Computed values

When Tl2CeP2S7 (space group P21/c) is calculated with OFR2 (remark: in its own antiferromagnetic order), the magnetic moment is 0.00 μB per atom. When 1T-iron(II) iodide is calculated with rev-vdW-DF2 (remark: in its own antiferromagnetic order), the magnetic moment is 0.00 μB per atom. When CeCoIn5 (space group #123) is calculated with vdW-DF3-opt2, the magnetic moment is 0.13 μB per atom. We ran LDA on alpha-calcium and found that its magnetic moment is 0.00 μB per atom. When schafarzikite (FeSb2O4) is calculated with r2SCANh (remark: in its own antiferromagnetic order), the magnetic moment is 0.00 μB per atom. When VCo3 (space group P63/mmc) is calculated with AM05, the magnetic moment is 0.00 μB per atom. When rock-salt manganese(II) oxide is calculated with r2SCANh (remark: in its own antiferromagnetic order), the magnetic moment is 0.00 μB per atom. We ran PBE0 on C16 Zr2Ni and found that its magnetic moment is 0.00 μB per atom. When schreibersite (triiron phosphide) is calculated with r2SCAN+rVV10, the magnetic moment is 1.73 μB per atom. Measurements on Fe3P (I-4) find a saturation moment per atom of 1.44 μB (saturation, extrapolated). We ran MS2 on La4Cu6MnS10 (space group P-1) and found that its magnetic moment is 0.24 μB per atom. When C15 YFe2 (space group #227) is calculated with BLYP, the magnetic moment is 1.11 μB per atom. In experiments on YFe2 (Fd-3m), the saturation moment per atom is 1 μB (10 K, saturation magnetisation). We ran revPBE+D3 on CuV2S4 (space group Fd-3m) (remark: in its own antiferromagnetic order) and found that its magnetic moment is 0.00 μB per atom. When full-Heusler Co2FeGa is calculated with rVV10, the magnetic moment is 1.25 μB per atom. Experimentally, it has a saturation moment per atom of 1.3 μB (low temperature compared to Tc, SQUID magnetometry). We ran PBE+D3 on Ru2VGe (space group Fm-3m) (remark: in its own antiferromagnetic order) and found that its magnetic moment is 0.00 μB per atom. When Mn3O4 (space group I41/amd) is calculated with HSE06+D3 (remark: D3 may have made this false; in its own antiferromagnetic order), the magnetic moment is 0.00 μB per atom. Experiment gives Mn3O4 (I41/amd) a saturation moment per atom of 0.264 μB (body-centred tetragonal). When KV4O10 (space group Cmcm) is calculated with HSE06, the magnetic moment is 0.01 μB per atom. When EuAuSb (space group P63/mmc) is calculated with HSE06+D3, the magnetic moment is 2.33 μB per atom. In experiments on EuAuSb (P63/mmc), the saturation moment per atom is 2.28 μB (single crystal, in a saturating field, along c, Isothermal magnetization at 2 K). We ran r2SCAN on blue vitriol (CuSO4·5H2O) and found that its magnetic moment is 0.05 μB per atom. We ran r2SCANh on ZnCr2Se4 (space group #227) and found that its magnetic moment is 0.86 μB per atom. When it is measured, the saturation moment per atom is 0.82 μB (spinel, in a saturating field, 5 K, magnetometry). We ran vdW-DF3-opt2 on Ni2Mo3O8 (space group #186) and found that its magnetic moment is 0.00 μB per atom. When YCo3B2 (space group P6/mmm) is calculated with HSEsol (remark: in its own antiferromagnetic order), the magnetic moment is 0.00 μB per atom. We ran r2SCANh on B2 HfRu and found that its magnetic moment is 0.00 μB per atom. We ran revPBE on ErFeO3 orthoferrite (remark: in its own antiferromagnetic order; 4f moments left out) and found that its magnetic moment is 0.00 μB per atom. When perovskite YTiO3 (space group #62) is calculated with r2SCAN0, the magnetic moment is 0.20 μB per atom. Experiment gives it a saturation moment per atom of 0.16 μB (orthorhombic GdFeO3-type perovskite, single crystal, magnetometry).